We ran PBEsol+SOC on V2FeCu5 (P-4m2) and found that its maximum site-projected spin moment is 1.519 μ_B and its maximum on-site orbital magnetic moment (absolute value) is 0.030 μ_B.
We ran r2SCAN meta-GGA on CsTiSe2 (C2/c) and found that its maximum site-projected spin moment is 0.878 μ_B.
We ran GGA-PBEsol on orthorhombic LaCo4Si (Cmmm) and found that its mean atomic volume is 13.7 A^3/atom.
When rhombohedral InAlO3 (R3c) (-3% biaxial strain in the (10-10) plane) is calculated with GGA-PBEsol, the strain energy E_s is 19.17 meV/atom and the mean in-plane normal stress in the tension-positive convention is -10.29 GPa.
We ran HISS on trigonal ZrTa2SiC4 (P3m1) and found that its bulk modulus K is 199 GPa.
When α-La2WO6 is calculated with r2SCAN meta-GGA, the distance from oxygen to the furthest atom in its first coordination sphere is 2.626 angstrom.
When orthorhombic TiNi2Si6 (Immm) (-2% biaxial strain in the (010) plane) is calculated with r2SCAN meta-GGA, the distance from silicon to the furthest atom in its first coordination sphere is 2.919 angstrom and the strain component in the direction normal to (010) is 1.784 %.
We ran GGA-PBEsol on rhombohedral CdSiF6 (R-3) and found that its electron band mass is 0.58 m₀.
When monoclinic Hf2NbVN4 (Cm) is calculated with HSEsol, the calculated E_g is 0.00 eV.
We ran AM05 on tetragonal ordered Ga0.5Al0.5As (P-4m2) (+5.4% shear strain between [100] and [001]) and found that its calculated E_g is 0.83 eV.
When NaCuS (P63/mmc) is calculated with r2SCAN meta-GGA, the electron band mass is 0.17 m₀.
When orthorhombic Mn3Al2Ge (Cmmm) is calculated with rVV10, the net magnetization is 1.09 μB per atom.
When Ag2InGaS4 (I-42m) is calculated with PBE0, the lowest photon energy hν with α ≥ 10 μm⁻¹ is 3.523 eV, the spectral reflectance at 589 nm is 19.02 %, the 589 nm refractive index is 2.546, the absorption index k at 589 nm is 0.034, the 193 nm refractive index is 2.768 and the absorption index k at 193 nm is 1.421.
We ran MACE-MPA-0 (machine-learned potential) on trigonal Co7AgNi2 (P3m1) and found that its min. optical phonon freq. at Γ (imag. as negative) is 36.43 cm^-1.
We ran r²SCAN+D3(BJ) on monoclinic C24H14N2O2Te2 (P21/c) and found that its calculated minimum direct band gap is 1.025 eV.
When monoclinic Ir3Rh3Pt2Al8 (C2/m) is calculated with HSE06 hybrid DFT, the calculated E_g is 0.00 eV.
We ran r2SCAN meta-GGA on Sc2Ru3Co (R-3m) and found that its mean atomic volume is 15.5 A^3/atom.
When rhombohedral MgMn2PbO6 (R3) is calculated with PBEsol+DMFT, the largest paramagnetic-state d-shell local moment at long times is 2.952 μ_B and the largest instantaneous d-shell moment m_inst is 3.149 μ_B.
In experiments on unstrained Ba2ZnS3 (Pnma), the band gap is 3.18 eV (powder, optical absorption spectrum). We ran HISS on orthorhombic Ba2ZnS3 (Pnma) (-0.8% biaxial strain in the (001) plane) and found that its calculated minimum direct band gap is 3.314 eV.
When cubic SrMnSn3 (Pm-3m) (on the lattice of SrMnGa3) is calculated with r2SCAN meta-GGA, the calculated E_g is 0.00 eV.
When cubic Ba4Al6O12S (I-43m) is calculated with r2SCAN meta-GGA, the bulk modulus K is 88 GPa.
We ran GGA-PBEsol on CdHgZn3Te5 (R3m) and found that its mean atomic volume is 30.5 A^3/atom.
When BeSiAs2 (Amm2) is calculated with GGA-PBEsol, the min. optical phonon freq. at Γ (imag. as negative) is 79.46 cm^-1.
When trigonal Co3CuInSb (P3m1) is calculated with GGA-PBEsol, the mean atomic volume is 13.3 A^3/atom.
When tetragonal Sc5Ag4Sn (P4/mmm) is calculated with GGA-PBEsol, the ΔE_f is -0.37 eV/atom.
When monoclinic Ca2LaInCu2Se6 (Pm) is calculated with r2SCAN meta-GGA (remark: doubtful), the orientationally averaged effective hole mass (harmonic average) is 1.090 m₀.
We ran GGA-PBEsol on orthorhombic Sn2Si4C5Ge (Pmm2) (at 15 GPa) and found that its density of states N(E) averaged over approximately E_F ± 0.4 eV is 0.087 states/eV per atom.
When trigonal CaBAsO5 (P3121) is calculated with r2SCAN meta-GGA, the ΔE_f is -2.39 eV/atom.
We ran DFT-LDA on YGa2AlN4 (I-4) and found that its calculated minimum direct band gap is 2.503 eV.
When La4SnSbTe2 (P2/m) is calculated with GGA-PBEsol, the bulk modulus K is 56 GPa.
We ran r²SCAN+D3(BJ) on V2Sn3S6Se4 (P3m1) and found that its calculated E_g is 0.00 eV.
Experiment gives C13H16Ru (P-1) at ambient pressure a volume of 8.54 Å³/atom (100 K, diffraction). When triclinic C13H16Ru (P-1) (at 4 GPa) is calculated with HSE06+D3(BJ), the mean atomic volume is 7.0 A^3/atom.